{"compound": "GePbCSn", "space_group": "P3m1", "method": "MACE-MPA-0 (machine-learned potential)", "remark": "doubtful: it includes the strain energy of another functional's geometry", "heat of formation [eV atom⁻¹]": 0.70}
{"compound": "tungsten molybdenum selenide (WMo3Se8)", "space_group": "Pmm2", "system": "under +2.4% shear between [100] and [010]", "method": "GFN1-xTB (tight binding)", "directionally averaged hole effective mass (harmonic mean) [m₀]": 0.968, "strain energy E_s [meV/atom]": 0.285, "τ [GPa]": 0.190}
{"compound": "Pb3GeSn2", "space_group": "Imm2", "method": "SevenNet-0 (machine-learned potential)", "remark": "doubtful: it relaxed to a cell whose proportions differ from the given one's by over 8%", "heat of formation [eV atom⁻¹]": 0.19}
{"compound": "InGa3SbAs3", "space_group": "Pmm2", "method": "DFT-PBE", "calculated density [g cm⁻³]": 5.223, "mean nearest-neighbor separation [Å]": 2.547, "cell parameter a [Å]": 4.209, "unit-cell parameter b [Å]": 8.503, "c [Å]": 5.956, "mean Sb-site bond distance (CN = 4) [Å]": 2.731}
{"compound": "zinc-blende SiGe", "space_group": "F-43m", "method": "PET-MAD-S 1.6 (machine-learned potential)", "mean atomic volume [Å^3/atom]": 21.4}
{"compound": "germanium monophosphide", "system": "freestanding sheet, both in-plane lattice constants changed by +2.4%", "method": "GLLB-SC", "computed minimum direct energy gap [eV]": 2.605}
{"compound": "intermetallic Ag2CuSn", "space_group": "Pmm2", "method": "PET-OMat-S (machine-learned potential)", "softest optical mode frequency at q = 0 (negative if unstable) [cm⁻¹]": 47.92}
{"compound": "scandium orthoaluminate", "space_group": "R3c", "system": "(0001)-plane biaxial strain: +1.5%", "method": "DFT-PBEsol", "static k value": 16.6}
{"compound": "Ni3Pd", "space_group": "Fm-3m", "method": "DFT-PBEsol", "density of states within about 0.2 eV of the Fermi energy [states/eV per atom]": 1.582, "average electron speed at the Fermi level [10⁵ m/s]": 2.260, "spin polarisation in the vicinity of the Fermi level [%]": -58.18, "max. atomic spin moment m_s [μB]": 0.619}
{"compound": "nickeline (nickel monoarsenide)", "method": "DFT (r2SCAN)", "mean atomic volume [Å^3/atom]": 14.1, "experimental value": "volume 14.07 Å³/atom (diffraction)"}
{"compound": "platinum silicide (Pt2Si3)", "space_group": "P63/mmc", "system": "(0001)-plane biaxial strain: -2.25%", "method": "DFT-PBE", "softest optical mode frequency at q = 0 (negative if unstable) [cm⁻¹]": -25.82}
{"compound": "yttrium scandium aluminum nitride (YScAl2N4)", "space_group": "Pmm2", "system": "(100)-plane biaxial strain: -1.5%", "method": "DFT-PBEsol", "directionally averaged hole effective mass (harmonic mean) [m₀]": 0.460}
{"compound": "Sn5ZnSSe5", "space_group": "Pm", "method": "DFT-PBE", "computed bandgap energy [eV]": 0.86}
{"compound": "Ag4CuNiSn2", "space_group": "Pmm2", "method": "MACE-MPA-0 (machine-learned potential)", "modulus of rigidity (Hill average) [GPa]": 18.39, "E_Hill [GPa]": 51.38, "ν_H": 0.397, "polycrystalline P-wave velocity [km/s]": 3.384, "polycrystalline shear wave velocity [km/s]": 1.399, "Debye temperature derived from elastic moduli [K]": 181.6}
{"compound": "magnesium cadmium mercury telluride (MgCd2HgTe4)", "space_group": "Amm2", "method": "DFT-PBE", "heat of formation [eV atom⁻¹]": -0.48}
{"compound": "potassium sodium chloride (K4NaCl5)", "space_group": "R-3m", "method": "DFT-PBE", "computed bandgap energy [eV]": 4.95}
{"compound": "TiSiC2", "space_group": "P3m1", "system": "ordered, space group P3m1, 38% unlike pairs", "method": "DFT-PBEsol", "average electron effective mass [m₀]": 1.11}
{"compound": "molybdenum hafnium sulfide (MoHfS4)", "space_group": "P-6m2", "method": "r2SCAN+D3(BJ)", "heat of formation [eV atom⁻¹]": -1.27}
{"compound": "gallium silicide (GaSi2)", "space_group": "P-3m1", "method": "PW91", "average electron speed at the Fermi level [10⁵ m/s]": 11.99}
{"compound": "intermetallic LiPbAlBi2", "space_group": "Pmmm", "system": "(001)-plane biaxial strain: +1.2%", "method": "DFT (LDA)", "remark": "doubtful: the k-mesh, or the interpolation on it, may be too coarse", "density of states within about 0.2 eV of the Fermi energy [states/eV per atom]": 0.544}
{"compound": "sodium rubidium niobium selenide (NaRbNbSe2)", "space_group": "P3m1", "method": "DFT (LDA)", "density of states within about 0.2 eV of the Fermi energy [states/eV per atom]": 0.543}
{"compound": "tantalum zirconium sulfide (TaZrS4)", "space_group": "P-6m2", "method": "rVV10", "heat of formation [eV atom⁻¹]": -1.29}
{"compound": "lanthanum monoxide", "space_group": "Fm-3m", "method": "DFT-PBEsol", "mean atomic volume [Å^3/atom]": 16.5}
{"compound": "vanadium tantalum niobium oxide (VTa2NbO8)", "space_group": "Cmmm", "system": "(010)-plane biaxial strain: -1%", "method": "CHGNet 0.3.0 (machine-learned potential)", "mean atomic volume [Å^3/atom]": 11.9}